GaAl₂PAs₂ (P3m1, no. 156), under biaxial strain of -3.6% in the (0001) plane / DFT (PBE) / calculated band gap: 1.0 eV
SrPdZnGe₂ (I4̄m2, no. 119), under uniaxial strain of +1.5% in the [100] direction / DFT (PBE) / uniaxial stress, positive in tension: 1.423 GPa
LaSc3N4 (Cmmm), Imma order with 42% unlike pairs / PET-OMAD-S (machine-learned potential) / energy relative to the Cmmm order: -0.637 meV/atom
PbSn₄Te₅ (I4/mmm, no. 139), under biaxial strain of +1% in the (100) plane / DFT (LDA) / calculated band gap: 0.0 eV
Cs₂GdAgCl₆ (Fm3̄m, no. 225) / PET-OMat-S (machine-learned potential) / volume: 32 Å³/atom
Zr₂TiSe₆, two-dimensional structure / hybrid DFT (HSE06) (remark: doubtful: the step to a band edge, which was taken from another method's bands, may not hold here) / ionization potential: 5.6 eV
ordered Sn₀.₇Si₀.₃ (Imm2, no. 44), under biaxial strain of +2% in the (001) plane / vdW-DF / density of states within about 0.2 eV of the Fermi level: 0.560 states/eV per atom / energy relative to the unstrained cell: 3.984 meV/atom / mean in-plane stress, positive in tension: 1.145 GPa
Na₃FeO₃ (P2₁/c, no. 14) / PBE+U / lattice constant a: 5.859 Å / lattice constant b: 12.74 Å / lattice constant c: 6.229 Å / β of the conventional cell: 121.8 ° [observed: a = 5.799, b = 12.659 Å (single crystal, single-crystal X-ray diffraction, on the paper's own axes)]
Ta₅MoN₆ (P6̄m2, no. 187) / PET-OMat-S (machine-learned potential) (remark: without LO-TO splitting) / highest zone-center phonon: 609 cm-1
Ba2ZrTiO6 (Fm-3m), +1% uniaxial strain along [001] / DFT (LDA) / electron effective mass: 0.57 m_e
alpha-silicon nitride / PET-OMat-S (machine-learned potential) / volume: 11 Å³/atom [observed: volume = 10.49 Å³/atom (diffraction)]
B-tantalum pentoxide / MACE-MPA-0 (machine-learned potential) / formation energy: -3.0 eV/atom [observed: Ta2O5 (phase not stated): formation enthalpy = -2091.6 kJ/mol (298 K)]
niobium arsenide (I4₁md, no. 109), under biaxial strain of -1.5% in the (100) plane / DFT (PBE) / volume: 17 Å³/atom [observed: unstrained NbAs (I41md): volume = 17.39 Å³/atom (diffraction)]
VOBrI, two-dimensional structure / DFT (PBEsol) / magnetic moment: 0.2 μB/atom
Hf₃VAlSi₃ (Pm, no. 6) / PET-OMAD-S (machine-learned potential) / lowest optical phonon at the zone centre (negative if imaginary): 99.32 cm⁻¹
ordered BaSn₀.₅Ge₀.₅F₄ (P4mm, no. 99) / rVV10 / calculated smallest direct gap: 3.481 eV
WC-type molybdenum phosphide / DFT (PBEsol) / lattice constant a: 3.209 Å / lattice constant c: 3.172 Å / density: 7.450 g/cm³ / mean distance to the nearest neighbour: 2.439 Å / shortest distance from P to its first shell of neighbours: 2.439 Å / longest distance from P to its first shell of neighbours: 2.439 Å [observed: a = 3.23, c = 3.2 Å (WC type), density = 7.34 g/cm³ (hexagonal, 298 K)]
Ti₂W₃ (Fmmm, no. 69), -2.25% equibiaxial strain in (010), other strain components zero / PET-MAD-S 1.6 (machine-learned potential) / energy relative to the unstrained cell: 21.18 meV/atom / mean in-plane stress, positive in tension: -9.925 GPa
WSSe, sheet, +1.5% biaxial strain in its plane / Stillinger-Weber (force field) (remark: without LO-TO splitting) / highest zone-center phonon: 483 cm-1
Ti₂TaRu₃ (Cmmm, no. 65), shear strain of +0.75% between the [001] and [100] directions / DFT (PBEsol) / energy relative to the unstrained cell: 0.249 meV/atom / shear stress: 0.736 GPa
KCuCrN₂ (P4̄m2, no. 115), constrained to the KCuWN₂ lattice / DFT (PBE) / spin polarisation near the Fermi level: 99.89 % / largest spin moment on one atom: 2.175 μB
Au₃PdSn₄ (P2/m, no. 10), under uniaxial strain of +2% in the [100] direction / PET-OMat-S (machine-learned potential) / energy relative to the unstrained cell: 2.223 meV/atom / uniaxial stress, positive in tension: 1.470 GPa
ordered WS₁.₂₅Se₀.₇₅ (Cm, no. 8), Cm-ordered, unlike-pair fraction 45% / HSE06@PBE / calculated band gap: 1.3 eV
Pd2NiPtGe4 (Pm), -2.4% biaxial strain in the (001) plane / DFT (PBEsol) / density of states within about 0.2 eV of the Fermi level: 0.345 states/eV per atom / energy relative to the unstrained cell: 11.87 meV/atom / mean in-plane stress, positive in tension: -5.152 GPa